## ScMgB4 (space group P6/mmm)
r2SCAN results
volume per atom: 9.8 Å3/atom

## CoSn (space group C2/m)
r2SCAN results
volume per atom: 16.5 Å3/atom

## Rb2KCdF6 (space group P-1)
r2SCAN results
volume per atom: 18.9 Å3/atom

## Ca3LaGe2 (space group Pmc2_1)
r2SCAN results
volume per atom: 28.6 Å3/atom

## Ba2Bi3 (space group Immm)
r²SCAN+rVV10 results
volume per atom: 38.5 Å3/atom
experiment: volume 38.43 Å³/atom (293 K, diffraction)

## Tl2Pu2TeSe6 (space group C2/m)
r²SCAN+rVV10 results
volume per atom: 31.2 Å3/atom

## MnPd14Ga (space group P4/mmm)
r2SCAN results
volume per atom: 14.8 Å3/atom

## La2CuFeO6 (space group P2_1/c)
r²SCAN+U results
volume per atom: 11.8 Å3/atom